formula & symmetry & case & experiment & theory & result \\
\hline
orthorhombic SrSnO$_{3}$ & Imma & sulfur-for-oxygen substitution (3-fold site), 4.17% S & - & HSE06 & lattice parameter along the a axis 5.712 Å; lattice parameter b 8.273 Å; lattice constant c 5.764 Å; average of the 2 shortest interatomic distances from the doping site 2.366 Å; atomic volume change ΔΩ/Ω$_{0}$ 3.196 % \\
monoclinic Ca$_{3}$V$_{2}$O$_{8}$ & C2/m & iron-for-calcium substitution (site 1 of 2), 1 in 12 & - & HSE06 & lattice parameter along the a axis 10.07 Å; lattice parameter b 5.518 Å; lattice constant c 6.610 Å; atomic volume change ΔΩ/Ω$_{0}$ -0.459 % \\
L21 ScPd$_{2}$Al & - & silicon-for-aluminum substitution, 1 in 8 & - & r2SCAN & lattice parameter along the a axis 6.333 Å; average of the 8 shortest interatomic distances from the doping site 2.732 Å; atomic volume change ΔΩ/Ω$_{0}$ -0.449 % \\
tetragonal AuAg$_{5}$ & P4/mmm & - & - & r2SCAN & lattice parameter along the a axis 2.889 Å; lattice constant c 12.44 Å; density ρ 11.78 g/cm^3; average distance from each atom to its closest neighbor 2.889 Å; smallest interatomic separation 2.889 Å \\
tetragonal Au$_{5}$SiSb & P4/mmm & - & - & r2SCAN & lattice parameter along the a axis 4.322 Å; lattice constant c 7.047 Å \\
monoclinic Sr$_{2}$Au$_{2}$Ge$_{3}$ & P2$_{1}$/m & - & - & r2SCAN & lattice parameter along the a axis 4.645 Å; lattice parameter b 7.143 Å; lattice constant c 9.987 Å \\
Y5Sc4In4 & P-1 & Zr substituting for Sc, 1 in 8 & - & r2SCAN & lattice parameter along the a axis 4.762 Å; lattice parameter b 8.847 Å; lattice constant c 9.084 Å; average of the 12 shortest interatomic distances from the doping site 3.290 Å; atomic volume change ΔΩ/Ω$_{0}$ -0.599 % \\
tetragonal Cs$_{2}$NiBrCl$_{5}$ & I4mm & iodine-for-chlorine substitution (site 1 of 2), 20% I & - & r2SCAN & lattice parameter along the a axis 8.018 Å; lattice constant c 8.762 Å; average nearest-neighbor distance at the doped site 2.682 Å; atomic volume change ΔΩ/Ω$_{0}$ 3.559 % \\
tetragonal VRh$_{2}$Ga & P4/mmm & copper-for-rhodium substitution, 1 in 16 & - & r2SCAN & lattice parameter along the a axis 2.794 Å; lattice constant c 6.888 Å; average of the 12 shortest interatomic distances from the doping site 2.685 Å; atomic volume change ΔΩ/Ω$_{0}$ -0.212 % \\
tetragonal Pt$_{3}$Al & P4/mbm & zinc-for-platinum substitution (site 2 of 3), 1 in 24 & - & r2SCAN & lattice parameter along the a axis 5.453 Å; lattice constant c 7.914 Å; average of the 13 shortest interatomic distances from the doping site 2.799 Å; atomic volume change ΔΩ/Ω$_{0}$ -0.280 % \\
monoclinic Rb$_{2}$OsF$_{2}$Br$_{4}$ & C2/m & vanadium-for-osmium substitution, 1 in 4 & - & r2SCAN & lattice parameter along the a axis 11.96 Å; lattice parameter b 7.526 Å; lattice constant c 7.417 Å; average of the 2 shortest interatomic distances from the doping site 1.776 Å; atomic volume change ΔΩ/Ω$_{0}$ -0.175 % \\
monoclinic Nb$_{2}$V$_{5}$Mo$_{5}$ & C2/m & - & - & r2SCAN & lattice parameter along the a axis 13.17 Å; lattice parameter b 4.323 Å; lattice constant c 7.690 Å \\
AgBiF4 & I41md & Pb substituting for Bi, 1 in 4 & - & r2SCAN & lattice parameter along the a axis 7.608 Å; lattice constant c 7.436 Å; average of the 6 shortest interatomic distances from the doping site 2.452 Å; atomic volume change ΔΩ/Ω$_{0}$ -2.032 % \\
rhombohedral AgInSe$_{2}$ & R$\bar{3}$m & lead-for-indium substitution, 1 in 7 & - & r2SCAN & lattice parameter along the a axis 4.004 Å; lattice constant c 19.71 Å; average of the 6 shortest interatomic distances from the doping site 3.005 Å; atomic volume change ΔΩ/Ω$_{0}$ 1.050 % \\
Ti5V3Al2N6 & P3m1 & - & - & r2SCAN & lattice parameter along the a axis 2.958 Å \\
rock-salt InSe & Fm-3m & Hf substituting for In, 1 in 16 & - & r2SCAN & lattice parameter along the a axis 5.888 Å; average of the 6 shortest interatomic distances from the doping site 2.703 Å; atomic volume change ΔΩ/Ω$_{0}$ 1.184 % \\
W$_{4}$MoS$_{6}$Te$_{4}$ & - & phosphorus-for-sulfur substitution (site 2 of 6) in a sheet, 1 in 18 & - & r2SCAN & lattice parameter along the a axis 3.335 Å; lattice parameter b 28.66 Å; vertical height h between the lowest and highest atoms 4.030 Å; average of the 3 shortest interatomic distances from the doping site 2.408 Å; areal strain based on area per atom 0.467 % \\
InGa3B2As6 & Pm & Ge substituting for As (site 3 of 6), 1 in 12 & - & r2SCAN & lattice parameter along the a axis 6.672 Å; lattice parameter b 3.830 Å; lattice constant c 9.659 Å; average of the 4 shortest interatomic distances from the doping site 2.388 Å; atomic volume change ΔΩ/Ω$_{0}$ -0.329 % \\
CoPSe & P21/c & Si substituting for P, 1 in 8 & - & r2SCAN & lattice parameter along the a axis 5.797 Å; lattice parameter b 5.590 Å; lattice constant c 5.742 Å; average of the 4 shortest interatomic distances from the doping site 2.302 Å; atomic volume change ΔΩ/Ω$_{0}$ 0.138 % \\
monoclinic HfZr$_{3}$S$_{8}$ & P2/m & iodine-for-sulfur substitution (site 2 of 4), 1 in 24 & - & r2SCAN+D3(BJ) & lattice parameter along the a axis 8.697 Å; lattice parameter b 3.665 Å; lattice constant c 8.750 Å; average of the 3 shortest interatomic distances from the doping site 2.972 Å; atomic volume change ΔΩ/Ω$_{0}$ 2.196 % \\
orthorhombic La$_{2}$Sc & Immm & - & - & r2SCAN & lattice parameter along the a axis 3.646 Å; lattice parameter b 4.967 Å; lattice constant c 10.85 Å; density ρ 5.455 g/cm^3; average distance from each atom to its closest neighbor 3.476 Å; average bond length from Sc to its 12 closest atoms 3.578 Å \\
orthorhombic W$_{2}$MoVTe$_{8}$ & Pmm2 & iron-for-tungsten substitution (site 1 of 2), 1 in 4 & - & r2SCAN+rVV10 & lattice parameter along the a axis 3.548 Å; lattice parameter b 14.03 Å; lattice constant c 6.188 Å; average of the 6 shortest interatomic distances from the doping site 2.664 Å; atomic volume change ΔΩ/Ω$_{0}$ -0.351 % \\
trigonal InSiTe$_{3}$ & P$\bar{3}$1m & platinum-for-indium substitution, 1 in 6 & - & r2SCAN+D3(BJ) & lattice parameter along the a axis 7.024 Å; lattice constant c 7.104 Å; average of the 6 shortest interatomic distances from the doping site 2.767 Å; atomic volume change ΔΩ/Ω$_{0}$ -2.785 % \\
chalcopyrite ZnGeAs$_{2}$ & - & manganese-for-germanium substitution, 1 in 8 & - & r2SCAN & lattice parameter along the a axis 5.681 Å; lattice constant c 11.17 Å; average of the 4 shortest interatomic distances from the doping site 2.434 Å; atomic volume change ΔΩ/Ω$_{0}$ -0.100 % \\
trigonal Mg$_{6}$La$_{2}$Si$_{3}$ & P31m & - & - & r2SCAN & lattice parameter along the a axis 8.213 Å; lattice constant c 4.355 Å \\
Zr5Pb3 & P63/mcm & - & a = 8.529, c = 5.864 Å (D8_8) & r2SCAN & lattice parameter along the a axis 8.624 Å; lattice constant c 5.872 Å \\
trigonal SrGa$_{2}$Si$_{2}$ & P$\bar{3}$m1 & - & - & r2SCAN & lattice parameter along the a axis 4.175 Å; lattice constant c 7.418 Å; density ρ 4.201 g/cm^3; average distance from each atom to its closest neighbor 2.624 Å; smallest interatomic separation 2.483 Å \\
wurtzite-stannite Cu$_{2}$CdSiS$_{4}$ & - & - & a = 7.6, b = 6.48, c = 6.25 Å (diffraction, on the paper's own axes) & HSE06 & lattice parameter along the a axis 7.641 Å; lattice parameter b 6.509 Å; lattice constant c 6.269 Å \\
Be2SnGeP4 & I-4 & - & - & HSE06 & lattice parameter along the a axis 5.279 Å; lattice constant c 10.62 Å \\
rhombohedral Ag$_{5}$Al$_{3}$ & R3m & indium-for-silver substitution (site 4 of 5), 1 in 20 & - & r2SCAN & lattice parameter along the a axis 2.929 Å; lattice constant c 54.44 Å; average of the 12 shortest interatomic distances from the doping site 2.927 Å; atomic volume change ΔΩ/Ω$_{0}$ 1.000 % \\
Cd2HgZn3S6 & Pm & - & - & r2SCAN & lattice parameter along the a axis 6.899 Å; lattice parameter b 3.968 Å; lattice constant c 9.834 Å \\
tetragonal Ti$_{4}$Pt$_{3}$NiGe$_{4}$ & P$\bar{4}$m2 & arsenic-for-germanium substitution (4-fold site), 1 in 16 & - & r2SCAN & lattice parameter along the a axis 4.133 Å; lattice constant c 11.87 Å; average of the 4 shortest interatomic distances from the doping site 2.564 Å; atomic volume change ΔΩ/Ω$_{0}$ 0.068 % \\